Computed values

When a Zr_Hf center (site 1 of 3) in Hf5N4 (space group R-3m) (1 in 20) is calculated with PET-OMAD-S (machine-learned potential), the energy of substitution is -0.11 eV.
We ran SevenNet-0 (machine-learned potential) on an As_Se center in sodium diselenide (space group P6_3/mmc) (1 in 16) and found that its energy of substitution is 1.10 eV.
When ordered WRu3Si0.5Ge1.5 (space group I4mm) is calculated with r²SCAN, the formation energy per atom is -0.20 eV atom⁻¹.
We ran N12 on a (110) thin film of ScZrPtPd (about 9 Å thick, with Ag for the outermost Pd) and found that its near-Fermi-level density of states (DOS, window half-width ≈ 0.2 eV) is 0.986 states/eV per atom.
When a Li2UN2(10-11) slab (space group P-3m1) (10.5 Å film) is calculated with GGA-PBEsol, the E_vac − E_F is 2.67 eV.
When ordered In0.4Ga0.6Sb (space group I-4m2) is calculated with GGA-PBEsol, the G_H is 25.18 GPa, the VRH Young's modulus is 64.17 GPa, the elastic modulus C11 is 84.48 GPa, the elastic modulus C12 is 21.57 GPa, the elastic modulus C13 is 35.69 GPa and the elastic modulus C33 is 71.52 GPa.
We ran GGA-PBEsol on a Sb_Te center (site 2 of 4) in Cd3STe2 (space group P1) (1 in 8) and found that its energy of substitution is 1.45 eV.
We ran HSE06 on a Tl5BiTe4(1 1 0) slab (space group C2/m) (8.8 Å film) and found that its ionization energy is 4.78 eV.
When a B3N2As(1 0 0) slab (space group I-4m2) (5.7 Å film) is calculated with PBEsol+D3(BJ) (remark: doubtful: it includes the strain energy of another functional's geometry), the surface energy per unit area is 1.21 J m-2.
When Hf4S (space group P2/c) is calculated with r²SCAN, the minimum distance between any two atoms is 2.499 angstrom.
We ran r²SCAN on a Br_S center (site 2 of 6) in scandium(III) sulfide (space group P-1) (1 in 24) and found that its a-axis length is 6.411 angstrom, its b-axis lattice constant is 6.404 angstrom, its length of lattice vector c is 12.30 angstrom, its mean dopant–neighbour distance over the 4 closest atoms is 2.840 angstrom and its ΔV/V (per-atom volumes) is 0.456 %.
When a Nb6Mo5Mn(0 0 1) slab (space group Immm) (13.4 Å film) is calculated with HSE06, the calculated bandgap energy is 0.00 eV.
When a Cd_Si center in 3C-silicon carbide (space group F-43m) (1 in 27) is calculated with OFR2 (remark: doubtful: it includes the strain energy of another functional's geometry), the energy of substitution is 5.54 eV.
We ran r²SCAN on a Pd2SnP(1 0 0) slab (space group Pnma) (13.8 Å film) and found that its E_vac − E_F is 4.42 eV.
We ran PBEsol+D3(BJ) on a 2D slab of InGaSe3 (space group C2/m) (2 layers) and found that its CBM depth below vacuum is 5.12 eV.
We ran rMS-RPBEl on a Ta_Nb center (site 2 of 5) in Nb5CrCN5 (space group Pm) (1 in 10) (remark: not the ground state; doubtful: it includes the strain energy of another functional's geometry) and found that its energy of substitution is 0.19 eV.
When Zn substituting for In (next to 3 P and 1 Sb) in In2Al4P3Sb3 (space group P3m1) (1 in 8) is calculated with HSE06 (remark: doubtful), the cell spin magnetic moment is 0.000 μB and the max. atomic spin moment m_s is 0.000 μB.
We ran PET-OMat-S (machine-learned potential) on an Ir_Al center (site 3 of 3) in WAl5 (space group P6_322) (1 in 30) and found that its energy of substitution is -1.02 eV.
We ran GGA-PBEsol on a neutral V_Ta center in TaCoAl5 (space group P4/mmm) (28-atom cell, from the pure elements) and found that its energy of formation is 0.13 eV.
When a Mg_Cu center in LiLa2CuO2S2 (space group P-4m2) (1 in 4) is calculated with HSE06, the calculated maximum bandgap in the neighbourhood of the Fermi energy is 3.134 eV and the calculated E_LUMO − E_HOMO is 0.000 eV.
We ran HSE06 on a LaAgF4(1 0 1) slab (space group P4/mmm) (13.2 Å film) and found that its calculated bandgap energy is 4.88 eV.
We ran LDA on AuAg7 (space group Fm-3m) and found that its near-Fermi-level density of states (DOS, window half-width ≈ 0.4 eV) is 0.273 states/eV per atom.
We ran optB86b-vdW on a NbRu5(1 0 0) slab (space group Cmmm) (7.6 Å film) (remark: doubtful: it includes the strain energy of another functional's geometry) and found that its surface energy per unit area is 3.32 J m-2.
Experimentally, ScNbO4 (P2/c) has an optical gap of 4.8 eV (from a fit with excitons, not a Tauc plot, at room temperature, by diffuse reflectance, on a powder). When a P_O center (next to 1 Nb and 2 Sc) in monoclinic wolframite scandium niobate (1 in 16) is calculated with HSE06 (remark: doubtful), the calculated maximum bandgap in the neighbourhood of the Fermi energy is 1.360 eV.
We ran GGA-PBEsol on RuNi2Cu2 (space group R-3m) and found that its near-Fermi-level density of states (DOS, window half-width ≈ 0.2 eV) is 0.880 states/eV per atom, its G_H is 96.88 GPa, its VRH Young's modulus is 253.2 GPa, its elastic modulus C11 is 388.4 GPa, its elastic modulus C12 is 152.5 GPa and its elastic modulus C13 is 129.1 GPa.
We ran r²SCAN on the (001) surface of CaAuAl2 (space group Cmcm) (7.0 Å film) and found that its mean nearest-neighbour distance is 2.653 angstrom, its height difference between the highest and lowest nuclei in the film is 5.969 angstrom and its minimum distance between any two atoms is 2.547 angstrom.
We ran GGA-PBEsol on a Rb3AuI2(1 0 0) slab (space group I4/mmm) (7.6 Å film) and found that its CBM depth below vacuum is 2.09 eV.
We ran r2SCANh on a neutral V_F center (4-fold site) in Fr3LuF6 (space group I4/m) (30-atom cell) and found that its calculated maximum bandgap in the neighbourhood of the Fermi energy is 4.998 eV, its calculated E_LUMO − E_HOMO is 0.898 eV, its cell spin magnetic moment is 1 μB and its max. atomic spin moment m_s is 0.038 μB.
We ran SOGGA on a Pb4GeSe5(1 0 0) slab (space group I4) (9.5 Å film) and found that its ionization energy is 4.63 eV.
We ran r²SCAN on ordered LaZr0.5Ti0.5Si (space group P-4m2) and found that its ρ is 5.467 g cm⁻³, its mean nearest-neighbour distance is 2.901 angstrom, its mean nearest-neighbour (NN) distance of zirconium for a coordination number of 8 is 2.881 angstrom and its mean nearest-neighbour (NN) distance of titanium for a coordination number of 8 is 2.881 angstrom.
When a MoInO4(0 1 0) slab (space group Cmmm) (6.8 Å film) is calculated with HSE06, the max. atomic spin moment m_s is 0.619 μB.
We ran r²SCAN on ordered CdSn0.5Ge0.5P1.5As0.5 (space group P1) and found that its formation energy per atom is -0.16 eV atom⁻¹.